Calculated properties

## monoclinic hafnium tungsten oxide (HfWO5) (C2)
DFT (r2SCAN) results
calculated Eg (direct): 2.872 eV

## CdHgCl4, sheet
hybrid DFT (HSE06) results
calculated Eg (direct): 3.953 eV

## trigonal indium scandium nitride (InScN2) (P3m1)
HSE03 results
calculated Eg (direct): 2.412 eV

## orthorhombic beryllium zinc oxide (BeZnO2) (Pmn2_1), -1% biaxial strain in the (001) plane
HSE06@PBE results
calculated Eg (direct): 4.106 eV

## cubic cesium thallium bismuth bromide (Cs2TlBiBr6) (Fm-3m), -1.6% biaxial strain in the (001) plane
HSE06@PBE results
calculated Eg (direct): 2.021 eV

## hexagonal yttrium oxysulphide (P-3m1), +1% biaxial strain in the (11-20) plane
DFT (PBE) results
calculated Eg (direct): 3.265 eV

## orthorhombic yttrium scandium indium nitride (Y3ScIn2N6) (Pmmm), +2% biaxial strain in the (001) plane
hybrid DFT (HSE06) results
calculated Eg (direct): 1.188 eV

## AlGa3O6 (Cm)
DFT-LDA results
calculated Eg (direct): 2.721 eV
experiment: Al0.5Ga1.5O3 (alloy, monoclinic beta, C2/m): band gap = 5.15 eV (film, XPS energy loss onset)

## trigonal Ga2SeS (P3m1), at 4.5 GPa
PBE0 results
calculated Eg (direct): 2.776 eV

## anatase titania (I4_1/amd), +1.5% biaxial strain in the (001) plane
optB88-vdW results
calculated Eg (direct): 2.312 eV
experiment: unstrained TiO2 (anatase, I41/amd): smallest direct gap = 3.5 eV

## monoclinic lutetium aluminum niobium oxide (Lu4AlNbO10) (Cc), +4.5% biaxial strain in the (001) plane, other dimensions held
r2SCAN+D3(BJ) results
calculated Eg (direct): 4.173 eV

## rhombohedral In2SeS (R3m)
SCAN results
calculated Eg (direct): 0.724 eV